{"formula": "SrLaNaSSe2", "sg": "Cmcm", "xc": "HSE06", "remark": "without LO-TO splitting", "highest phonon wavenumber at q = 0 (without LO–TO splitting) [1/cm]": 293}
{"formula": "rhombohedral MoCdF6", "sg": "R-3", "case": "on the lattice of ZnMoF6", "xc": "r2SCAN", "remark": "without LO-TO splitting", "highest phonon wavenumber at q = 0 (without LO–TO splitting) [1/cm]": 636}
{"formula": "Ag3Al", "sg": "Cmmm", "case": "on the lattice of Zn3Al", "xc": "r2SCAN", "remark": "without LO-TO splitting", "highest phonon wavenumber at q = 0 (without LO–TO splitting) [1/cm]": 291}
{"formula": "tetragonal Al2InBN4", "sg": "P-42m", "case": "at 5 GPa", "xc": "PBEsol", "remark": "without LO-TO splitting", "highest phonon wavenumber at q = 0 (without LO–TO splitting) [1/cm]": 749}
{"formula": "orthorhombic mercuric oxide", "case": "+1.12% shear strain between [100] and [001]", "xc": "HSE06+D3", "remark": "without LO-TO splitting", "highest phonon wavenumber at q = 0 (without LO–TO splitting) [1/cm]": 620}
{"formula": "tetragonal RuTa2", "sg": "I4/mmm", "xc": "r2SCAN", "remark": "without LO-TO splitting", "highest phonon wavenumber at q = 0 (without LO–TO splitting) [1/cm]": 204}
{"formula": "trigonal AlBaAs2O8", "sg": "P-3m1", "xc": "MACE-MPA-0 (machine-learned potential)", "remark": "without LO-TO splitting", "highest phonon wavenumber at q = 0 (without LO–TO splitting) [1/cm]": 870}
{"formula": "triclinic AuAgN4Te2", "sg": "P-1", "case": "+0.75% uniaxial strain along [010]", "xc": "HSE06+D3", "remark": "without LO-TO splitting", "highest phonon wavenumber at q = 0 (without LO–TO splitting) [1/cm]": 2547}
{"formula": "monoclinic copper zinc silicon sulfide", "sg": "Pc", "xc": "HSE06", "remark": "without LO-TO splitting", "highest phonon wavenumber at q = 0 (without LO–TO splitting) [1/cm]": 526}
{"formula": "Ta2O5", "sg": "Cmmm", "case": "+1.6% biaxial strain in the (010) plane", "xc": "r2SCAN", "remark": "without LO-TO splitting", "highest phonon wavenumber at q = 0 (without LO–TO splitting) [1/cm]": 855}
{"formula": "hexagonal InPt5", "sg": "P-62m", "xc": "PBEsol", "remark": "without LO-TO splitting", "highest phonon wavenumber at q = 0 (without LO–TO splitting) [1/cm]": 182}
{"formula": "cubic Fe5Hf", "sg": "F-43m", "case": "+3.6% uniaxial strain along [110]", "xc": "r2SCAN", "remark": "without LO-TO splitting", "highest phonon wavenumber at q = 0 (without LO–TO splitting) [1/cm]": 398}
{"formula": "Gd2BiO2", "sg": "I4/mmm", "xc": "PBEsol", "remark": "without LO-TO splitting", "highest phonon wavenumber at q = 0 (without LO–TO splitting) [1/cm]": 505}
{"formula": "L11 CuPt", "sg": "R-3m", "case": "at 9 GPa", "xc": "MACE-MPA-0 (machine-learned potential)", "remark": "without LO-TO splitting", "highest phonon wavenumber at q = 0 (without LO–TO splitting) [1/cm]": 249}
{"formula": "hexagonal Zr2S", "sg": "P6_3/mmc", "xc": "PBEsol", "remark": "without LO-TO splitting", "highest phonon wavenumber at q = 0 (without LO–TO splitting) [1/cm]": 330}
{"formula": "AlBAs2", "sg": "P-4m2", "xc": "PET-OMat-S (machine-learned potential)", "remark": "without LO-TO splitting", "highest phonon wavenumber at q = 0 (without LO–TO splitting) [1/cm]": 619}
{"formula": "tetragonal Sn3CdSe4", "sg": "P4/mmm", "xc": "PBEsol", "remark": "without LO-TO splitting", "highest phonon wavenumber at q = 0 (without LO–TO splitting) [1/cm]": 147}
{"formula": "NiAs-type SnIr", "sg": "P6_3/mmc", "case": "at 3 GPa", "xc": "optB86b-vdW", "remark": "without LO-TO splitting", "highest phonon wavenumber at q = 0 (without LO–TO splitting) [1/cm]": 180}
{"formula": "tetragonal CaBa2SbBr2Cl", "sg": "P4/mmm", "case": "on the lattice of Sr2CaSbBr2Cl", "xc": "PET-OMAD-S (machine-learned potential)", "remark": "without LO-TO splitting", "highest phonon wavenumber at q = 0 (without LO–TO splitting) [1/cm]": 190}
{"formula": "rhombohedral Sn7S5Se2", "sg": "R-3m", "xc": "PET-OMAD-S (machine-learned potential)", "remark": "without LO-TO splitting", "highest phonon wavenumber at q = 0 (without LO–TO splitting) [1/cm]": 213}
{"formula": "SrCuPtGe2", "sg": "I-4m2", "xc": "PET-OMat-S (machine-learned potential)", "remark": "without LO-TO splitting", "highest phonon wavenumber at q = 0 (without LO–TO splitting) [1/cm]": 197}
{"formula": "Cu3Au-type Ir3Hf", "case": "+1.5% shear strain between [001] and [110]", "xc": "HISS", "remark": "without LO-TO splitting", "highest phonon wavenumber at q = 0 (without LO–TO splitting) [1/cm]": 190}
{"formula": "ZrMoZn4", "sg": "F-43m", "xc": "PBEsol", "remark": "without LO-TO splitting", "highest phonon wavenumber at q = 0 (without LO–TO splitting) [1/cm]": 329}
{"formula": "rhombohedral CdMg6O7", "sg": "R-3m", "xc": "r2SCAN", "remark": "without LO-TO splitting", "highest phonon wavenumber at q = 0 (without LO–TO splitting) [1/cm]": 692}
{"formula": "orthorhombic AuCo2Fe2Ti", "sg": "Imm2", "xc": "CHGNet 0.3.0 (machine-learned potential)", "remark": "without LO-TO splitting", "highest phonon wavenumber at q = 0 (without LO–TO splitting) [1/cm]": 243}
{"formula": "orthorhombic Mg2BaAs2", "sg": "Fddd", "xc": "PBEsol", "remark": "without LO-TO splitting", "highest phonon wavenumber at q = 0 (without LO–TO splitting) [1/cm]": 315}
{"formula": "orthorhombic ordered WSi0.5Ge0.5", "sg": "Pmmm", "case": "on the lattice of Ti2SiGe", "xc": "HSE06", "remark": "without LO-TO splitting", "highest phonon wavenumber at q = 0 (without LO–TO splitting) [1/cm]": 303}
{"formula": "Ba2CaWO6", "sg": "Fm-3m", "xc": "HSE06", "remark": "without LO-TO splitting", "highest phonon wavenumber at q = 0 (without LO–TO splitting) [1/cm]": 858, "experiment": "highest zone-centre phonon = 838 cm⁻¹ (powder, Raman)"}
{"formula": "tetragonal SnPt2Sc", "sg": "P4/mmm", "xc": "LDA", "remark": "without LO-TO splitting", "highest phonon wavenumber at q = 0 (without LO–TO splitting) [1/cm]": 230}
{"formula": "Sn7Sb", "sg": "I-42m", "case": "on the lattice of Sn7Ge", "xc": "PET-OMAD-S (machine-learned potential)", "remark": "without LO-TO splitting", "highest phonon wavenumber at q = 0 (without LO–TO splitting) [1/cm]": 157}
{"formula": "tetragonal InCo2Zn", "sg": "P4/mmm", "xc": "HSEsol", "remark": "without LO-TO splitting", "highest phonon wavenumber at q = 0 (without LO–TO splitting) [1/cm]": 292}
{"formula": "cubic FeLaCa2O6", "sg": "Fm-3m", "xc": "HSE06", "remark": "not the ground state; without LO-TO splitting", "highest phonon wavenumber at q = 0 (without LO–TO splitting) [1/cm]": 787}